First-principles data

Task: estimate the RPBE result for hexagonal perovskite Ba5Ta4O15.
Answer: ε_s 97
In experiments on it, the static permittivity is 30 (ceramic, microwave frequency).

Task: estimate the optB88-vdW result for CaGeO3 perovskite [#62].
Answer: modulus of elasticity in shear (isotropic) 103 GPa, Young's modulus (isotropic average) 257 GPa, isotropic Poisson ratio ν 0.252, elastic stiffness constant C11 292 GPa, elastic stiffness constant C12 108 GPa and elastic stiffness constant C13 103 GPa
Experimentally, it has a shear modulus of 109 GPa (perovskite, isotropic aggregate).

Q: What does DFT-LDA give for SrMg3SiN4 [#88]?
A: The E_f is -1.3 eV per atom.

Q: What does LAK give for beryl (Be3Al2Si6O18)?
A: The modulus of elasticity in shear (isotropic) is 81.3 GPa, the Young's modulus (isotropic average) is 213 GPa, the isotropic Poisson ratio ν is 0.312, the elastic stiffness constant C11 is 320 GPa, the elastic stiffness constant C12 is 135 GPa and the elastic stiffness constant C13 is 125 GPa.
As measured, it has a shear modulus of 79.2 GPa (beryl, 298 K, Voigt-Reuss-Hill average), a Poisson's ratio of 0.309 (beryl, single crystal, 298 K, sample of density 2.698 g/cm3, Hill average from single-crystal elastic constants, ultrasonic pulse), a C11 of 297.1 GPa (beryl, single crystal, 298 K, sea green beryl), a C12 of 128.9 GPa (hexagonal, single crystal, 298 K) and a C13 of 118.5 GPa (hexagonal, single crystal, 298 K).

Q: What does SCAN give for LiCrGe2O6 pyroxene?
A: The spin magnetic moment μ_S on the chromium atom is 2.36 Bohr magnetons.
Experiment gives it an ordered moment of 2.33 μB (for Cr).

Q: What does HSE give for NaYbS2 [R-3m]?
A: The theoretical minimum direct energy gap is 2.24 eV.

Q: What does GGA-PBE give for CaFeSi2O6 [C2/c] (remark: in its own antiferromagnetic order)?
A: The total magnetic moment per atom is 0.0 μ_B/atom.

Q: What does revTPSS give for YCl3 [#12]?
A: The E_f is -2.4 eV per atom.
Experiment gives YCl3 (C2/m) a formation enthalpy of -232.69 kcal/mol (298 K, solution calorimetry).

Task: estimate the HSEsol result for spinel MnFe2O4.
Answer: elastic stiffness constant C33 246 GPa, elastic stiffness constant C44 90.3 GPa and elastic stiffness constant C66 90.3 GPa

Q: What does revPBE+D3 give for 6H-B phase of Ba3NiSb2O9?
A: The E_f is -2.0 eV per atom.

Q: What does r²SCAN give for BaZnF4 [Cmc21]?
A: The ε_s is 12.

Task: estimate the r²SCANh result for NaV2O5 [#59].
Answer: cell parameter a 3.580 Å, lattice parameter b 11.214 Å and c 4.804 Å
In experiments on it, a = 3.611 Å (X-ray diffraction, on the paper's own axes).